Computed values

PET-OMat-S (machine-learned potential) predicts that rhombohedral Ru2RhNi2Ga5 (#166) has a volume of 13 Å³/atom. HSE06 hybrid DFT predicts that tetragonal Al2SSe2 (#109) (-2.4% [110] uniaxial strain) has a volume of 27 Å³/atom. As measured, CaMoO4 (I41/a) at ambient pressure has a volume of 12.98 Å³/atom (diffraction). PET-OMat-S (machine-learned potential) predicts that scheelite-type calcium molybdate (#88) (pressurized to 2 GPa) has a volume of 13 Å³/atom. r2SCAN+D3(BJ) gives C3H5F5NNb (Pna21) a volume of 13 Å³/atom. PET-OMat-S (machine-learned potential) predicts that Ba2CoAuN (P4/mmm) (+1% biaxial strain in the (001) plane) has a volume of 25 Å³/atom. DFT (PBEsol) predicts that monoclinic Li2YScSe4 (#10) has a volume of 21 Å³/atom. DFT (PBEsol) predicts that orthorhombic RhAuCu4 (#47) (ε_biax = +1.5% in the (001) plane) has a volume of 13 Å³/atom. DFT (PBEsol) predicts that Cs3LiPd2H4 (Amm2) has a volume of 23 Å³/atom.